awaruite (Ni3Fe), (111) slab, 4.1 Å thick film; PBEsol; calculated bandgap 0.00 eV
zinc-blende AlAs in F-43m; PBE; lattice parameter a 5.736 Å; calculated density 3.587 g/cm3; ⟨dNN⟩ 2.484 Å; shortest interatomic distance 2.484 Å [measured: a = 5.62 Å (zincblende, 298 K), density 3.76 g/cm³ (zincblende)]
orthorhombic Ta2NbGe6 in C222; PBEsol; cell volume per atom 15.8 Å³ per atom
monoclinic PdNiSi2 in P21, (001) slab, 4.6 Å thick film; PBEsol; ⟨dNN⟩ 2.382 Å; distance between the top and bottom atomic planes of the slab 2.611 Å; shortest interatomic distance 2.359 Å
tetragonal InBi in P4/nmm, Sn_Bi center, with 12.5% tin; PBEsol; electronic DOS in a window of about ±0.4 eV centered on the Fermi energy 0.397 states/eV per atom
hexagonal Co3Si2 in P-6m2, (11-20) slab, 5.6 Å thick film; r2SCAN+rVV10; electronic DOS in a window of about ±0.2 eV centered on the Fermi energy 0.708 states/eV per atom; spin polarisation near the Fermi level -37.23 %; largest on-site spin moment 1.201 Bohr magnetons
SnHfO3 in R-3; LDA; cell volume per atom 16.0 Å³ per atom
cubic Ta6SnPb in Pm-3; LAK (remark: doubtful: the average over energy may be far from the value at the Fermi level itself, and can even change the other way); electronic DOS in a window of about ±0.4 eV centered on the Fermi energy 0.778 states/eV per atom
VCo2Si in Fm-3m, (110) surface, 4.0 Å film; RPBE; electronic DOS in a window of about ±0.2 eV centered on the Fermi energy 0.819 states/eV per atom; spin polarisation near the Fermi level -13.93 %; largest on-site spin moment 0.447 Bohr magnetons
B27 TiSi; PBE; lattice parameter a 6.535 Å; b 3.646 Å; c-axis length 5.006 Å; calculated density 4.229 g/cm3; ⟨dNN⟩ 2.487 Å; shortest interatomic distance 2.406 Å [measured: a = 6.55, b = 3.64, c = 4.99 Å (published cell of synthetic TiSi, on the paper's own axes), density 4.21 g/cm³ (X-ray)]
HfTaC2 in R-3m; AM05; electronic DOS in a window of about ±0.4 eV centered on the Fermi energy 0.267 states/eV per atom
Ti in P6/mmm, (10-10) surface, 14.5 Å film; PBE; surface energy γ 2.40 J m-2 [measured: Ti (phase not stated): mean surface energy 1.7 J/m² (high temperature, printed temperature unit doubtful)]
trigonal Cu2InAlO4 in P-3m1, (11-20) slab, 7.7 Å thick film; PBE+D3; electron affinity χ 4.19 eV
IrNiSi2 in Pmc21, (010) surface, 12.0 Å film; PBE; ⟨dNN⟩ 2.329 Å; distance between the top and bottom atomic planes of the slab 10.81 Å; shortest interatomic distance 2.313 Å
cubic ordered Ge2.5Si0.5N4 in F-43m, V_N⁰ center (next to 3 Ge and 1 Si), 28 atoms per supercell; PBEsol; average displacement of first-nearest-neighbor atoms away from the defect site 0.018 Å; largest displacement of a host atom 0.070 Å
orthorhombic IrCu3Al5 in Imm2, (010) slab, 13.0 Å thick film; PBE (remark: doubtful: it includes the strain energy of another functional's geometry); surface energy γ 1.12 J m-2
orthorhombic Ta2VC3 in Immm; PBE; electronic DOS in a window of about ±0.2 eV centered on the Fermi energy 0.444 states/eV per atom
hexagonal ScCd3 in P63/mmc; optB86b-vdW (remark: doubtful: it includes the strain energy of another functional's geometry); enthalpy of formation -0.25 eV per atom
hexagonal LaVGe3 in P63/mmc, Ba_La center, sublattice concentration 1/6; LAK (remark: doubtful: it includes the strain energy of another functional's geometry); ΔE_sub 1.30 eV
trigonal CdHgZnSe3 in P3m1, (11-20) slab, 4.3 Å thick film; PBEsol; electron affinity χ 3.83 eV
rhombohedral Mn2HfTiO6 in R3, Bi_Hf center, sublattice concentration 1/4; LDA; total spin magnetic moment of the cell 1 Bohr magnetons; largest on-site spin moment 4.013 Bohr magnetons
hexagonal Ca2SbBr in P-6m2, (11-20) slab, 7.9 Å thick film; PBE+D3(BJ) (remark: doubtful: it includes the strain energy of another functional's geometry); surface energy γ 0.41 J m-2
cubic SnS2 in Fd-3m, (001) slab, 7.9 Å thick film; PET-MAD-S 1.6 (machine-learned potential); surface energy γ 0.41 J m-2
monoclinic AgBiO2 in C2/m; HSE06; calculated lowest direct bandgap 2.921 eV
monoclinic NiCrO4 in C2/m, two-dimensional structure, 2-layer-thick film; LDA; calculated bandgap 0.00 eV
BiTaS4 in Cm, sheet, 4 layers; r2SCAN (remark: doubtful); electronic DOS in a window of about ±0.2 eV centered on the Fermi energy 0.225 states/eV per atom
orthorhombic WP, (100) slab, 5.8 Å thick film; PBE; electronic DOS in a window of about ±0.2 eV centered on the Fermi energy 0.556 states/eV per atom
C in R-3; PBEsol; lattice parameter a 6.318 Å; c-axis length 3.846 Å; calculated density 3.600 g/cm3; ⟨dNN⟩ 1.494 Å; d_min (non-H atoms only) 1.478 Å [measured: C (phase not stated): density 2250 kg/m³, or 2.25 g/cm³ (293 K, not diamond)]
monoclinic Pb2Be2MgS5 in C2/m, (100) slab, 6.4 Å thick film; PBE; surface energy γ 0.09 J m-2
orthorhombic NiAuSn8 in C222, (010) slab, 22.8 Å thick film; PBEsol (remark: doubtful: it includes the strain energy of another functional's geometry); surface energy γ 0.59 J m-2
monoclinic W2MoS6 in Cm, two-dimensional structure, 2-layer-thick film; PBE+D3(BJ) (remark: doubtful); electron affinity χ 3.97 eV
orthorhombic Ta2O5 in Pmmn, (010) slab, 19.5 Å thick film; revTPSS; calculated lowest direct bandgap 2.033 eV [measured: bulk Ta2O5 (Amm2): band gap 4.0 eV (powder, diffuse reflectance)]